W$_2$Ru$_7$Ni (P3m1) | SevenNet-0 (machine-learned potential) | elastic constant C44: 30.16 GPa | Poisson's ratio (Hill average): 0.446 | longitudinal speed of sound in a polycrystal: 4.821 km/s | transverse speed of sound in a polycrystal: 1.504 km/s | elastic Debye temperature: 210.6 K
Nb$_3$Pt$_2$ (I4/mmm) | r²SCAN | density of states within about 0.2 eV of the Fermi level: 0.735 states/eV per atom
ZnHg$_2$SSe$_2$ (Cmc2$_1$) | HSE (remark: doubtful: it includes the strain energy of another functional's geometry) | energy of formation: -0.5 eV/atom
barium carbide (C2/c) | r²SCAN | energy of formation: -0.2 eV/atom; vs expt.: BaC2 (I4/mmm): formation enthalpy -74.9 kJ/mol (298.15 K)
HfZr$_2$NbTe$_8$ (P2/m) | r²SCAN+D3(BJ) | density of states within about 0.4 eV of the Fermi level: 0.420 states/eV per atom | shear modulus (Hill average): 21.79 GPa | Young's modulus (Hill average): 52.03 GPa | Poisson's ratio (Hill average): 0.194
Ti3GaC2 (P63/mmc) | r²SCAN | density: 5.249 g/cm³ | mean distance to the nearest neighbour: 2.223 Å | lattice constant a: 3.082 Å | lattice constant c: 18.26 Å | mean distance from the Ti site to its first shell of neighbours: 2.139 Å
Sr2Se3 (P-1) | HSE (remark: doubtful) | hole mass (harmonic mean over directions): 0.787 m_e
hexagonal close-packed aluminum | WC | volume: 17 Å³/atom; vs expt.: Al (Fm-3m): volume 16.41 Å³/atom (diffraction)